Formula; Space group; System; Theory; Remark; Result; experiment
(110) NiCuO4 surface; Imma; 4.0 Å slab; r²SCAN; doubtful: it includes the strain energy of another functional's geometry; surface formation energy 0.92 J/m2; -
InAlO3; P63/mmc; V_Al[0], 30 atoms/cell; PBE+D3(BJ); -; "total spin magnetic moment of the cell 2.999 μ_B; largest atomic spin magnetic moment 0.464 μ_B"; -
Ba2ScTaO6; P4/mmm; Cl_O (next to 1 Ta), sublattice concentration 1/24; GGA-PBE; doubtful; "total spin magnetic moment of the cell 0.111 μ_B; largest atomic spin magnetic moment 0.011 μ_B"; -
Co4Pd; Immm; -; GGA-PBE; -; "average DOS within approximately ±0.2 eV of the Fermi level 1.114 states/eV per atom; near-E_F spin polarization -73.85 %; largest atomic spin magnetic moment 1.779 μ_B"; -
(010) PtNiGe2 surface; P21/c; 8.9 Å slab; r²SCAN; doubtful: it includes the strain energy of another functional's geometry; surface formation energy 1.17 J/m2; -
ordered In0.75Ga0.25As; P-43m; Sn_Ga, sublattice concentration 1/4; LDA; doubtful: it includes the strain energy of another functional's geometry; substitution energy 0.95 eV; -
TiSnS2TeSe; -; atomically thin sheet; GGA-PBEsol; -; calculated band gap E_g 0.00 eV; -
(010) RhIrO4 surface; Cmmm; 9.7 Å slab; GGA-PBE; -; surface formation energy 1.12 J/m2; -
(11-20) Al2NP surface; P3m1; 7.0 Å slab; r2SCAN+rVV10; -; IP 5.49 eV; -
ordered Ga0.5Al0.5P0.625As0.375; Cm; Sn_P (site 2 of 5), sublattice concentration 1/10; PW91; doubtful: it includes the strain energy of another functional's geometry; substitution energy 2.31 eV; -
ordered Mg0.1Zn0.1Cd0.8Se; Pm; -; GGA-PBEsol; doubtful: it includes the strain energy of another functional's geometry; ΔH_f -0.62 eV atom⁻¹; -
KO3Br; R3m; -; SevenNet-0+D3(BJ) (machine-learned potential); -; volume 17.3 Å3/atom; volume = 16.95 Å³/atom (diffraction)
SrGe2; P-3m1; (11-20) surface, 4.1 Å film; LDA; doubtful: it includes the strain energy of another functional's geometry; surface formation energy 0.84 J/m2; -
(100) Si2CGe surface; Pmn21; 9.7 Å slab; LDA; -; E_vac − E_CBM 4.76 eV; -
Nb6AlIn; Pm-3; -; MACE-MPA-0 (machine-learned potential); -; Debye temperature Θ_D from the average sound velocity 358.4 K; -
Y4CaCdSe8; F-43m; -; MACE-MPA-0+D3(BJ) (machine-learned potential); -; "modulus of rigidity (Hill average) 7.94 GPa; Young's modulus E in the Hill approximation 22.54 GPa; ω_max(Γ) of the simulation cell 221.7 cm-1; Y2CaSe4–Y2CdSe4 mixing energy (Fd-3m endmembers as reference) 4.107 meV/atom"; -
ordered InSe0.5S0.5; P3m1; atomically thin sheet, 1-layer; PBE+D3(BJ); doubtful; IP 6.31 eV; -
(11-20) CuPt-ordered GaAs0.5Sb0.5 surface; R3m; 10.6 Å slab; r²SCAN; doubtful: it includes the strain energy of another functional's geometry; surface formation energy 0.56 J/m2; -
WGeSi; I4mm; Al_Si, sublattice concentration 1/9; GGA-PBE; -; average DOS within approximately ±0.4 eV of the Fermi level 0.226 states/eV per atom; -
Sn3S4Se2; -; V_Sn[0] (next to 3 S and 3 Se) in a sheet, 27 atoms/cell; GGA-PBEsol; doubtful; E_vac − E_CBM 4.86 eV; -
GaScAlBN4; Aem2; -; LDA; doubtful: it includes the strain energy of another functional's geometry; ΔH_f -1.26 eV atom⁻¹; -
romarchite (SnO); -; -; optB88-vdW; -; calculated band gap E_g 0.49 eV; band gap = 0.7 eV (indirect, optical absorption)
CrB4; Immm; V substituting for Cr, 25% V; PW91; -; average DOS within approximately ±0.4 eV of the Fermi level 0.192 states/eV per atom; -
BaSr2Ti3O9; P-3m1; V_Ti[0] (site 1 of 2), 30 atoms/cell; LDA; -; "total spin magnetic moment of the cell 3.914 μ_B; largest atomic spin magnetic moment 0.363 μ_B"; -
(110) fct CoPt surface; -; 11.3 Å slab; GGA-PBEsol; -; "mean NN distance 2.565 angstrom; z_max − z_min of the slab's atomic positions 9.382 angstrom; minimum interatomic distance 2.526 angstrom"; -
ordered MgGe0.5Si0.5N2; P21; V_Mg[0] (site 1 of 2), 32-site supercell, all Δμ = 0 relative to the elemental phases; GGA-PBE; doubtful: it includes the strain energy of another functional's geometry; E_form 6.12 eV; -
(11-20) B4 MgO surface; -; 9.9 Å slab; LDA; -; calculated smallest direct gap 2.873 eV; bulk MgO (Fm-3m): band gap = 7.8 eV
Si2CO6; C2; H_i[0], 36 atoms/cell; PBE0@PBE; doubtful; calculated maximum gap around the Fermi energy 4.447 eV; -
ZrTi2; P-6m2; Mo substituting for Zr, 1 in 12; GGA-PBEsol; -; substitution energy 0.09 eV; -
(11-20) PtCu surface; P-6m2; 6.8 Å slab; GGA-PBE; -; "mean NN distance 2.569 angstrom; z_max − z_min of the slab's atomic positions 5.240 angstrom; minimum interatomic distance 2.521 angstrom"; -
MnTiSb2; P-3m1; -; GGA-PBE; -; ΔH_f -0.24 eV atom⁻¹; -
MnP-type WP; Pnma; (001) surface, 12.5 Å film; r²SCAN; -; average DOS within approximately ±0.2 eV of the Fermi level 0.486 states/eV per atom; -